Simulation summary

crystal & symmetry & system & measured & theory & computed band gap [eV] \\
\hline
Mn2AlO2F3 & P-1 & - & - & r2SCAN+U & 3.25 \\
Bi2O3 & P42 & - & Bi2O3 (P21/c): band gap = 2.9 eV & DD-RSH-CAM with spin-orbit coupling & 4.55 \\
K5AgS2 & I4/mcm & - & - & DFT-r2SCAN & 1.49 \\
SiAs4Te7 & P-3m1 & - & - & DFT-HSE06 & 0.33 \\
MgPNS2 & P21/c, monoclinic & - & - & r2SCAN+rVV10 & 3.50 \\
PbMg2O4 & P4122, tetragonal & - & - & HSEsol & 3.09 \\
Cs2HgPb & Cmcm, orthorhombic & start: r²SCAN & - & GW (G0W0@r2SCAN) & 0.79 \\
VO(AsO4) & Cc, monoclinic & - & - & DD-r2SCANH with spin-orbit coupling & 5.59 \\
GdAlO3 perovskite & Pnma, orthorhombic & - & optical gap = 7.08 eV (host exciton energy) & DFT-HSE06 & 6.83 \\
Sn4Si & I41/a & - & - & DFT-r2SCAN & 0.00 \\
CsSrH3 & Pm-3m, cubic & - & - & SCAN & 3.22 \\
NaHF2 & R-3m & - & - & GW (G0W0@HSE06) & 13.12 \\